Zr6CoSn2 (P-62m): theory against experiment

Lattice constant c: calculated: r2SCAN 3.498 Å | lab: 3.45 Å (polycrystal, powder X-ray diffraction)
Lattice constant a: calculated: r2SCAN 7.973 Å | lab: 7.973 Å (polycrystal, powder X-ray diffraction)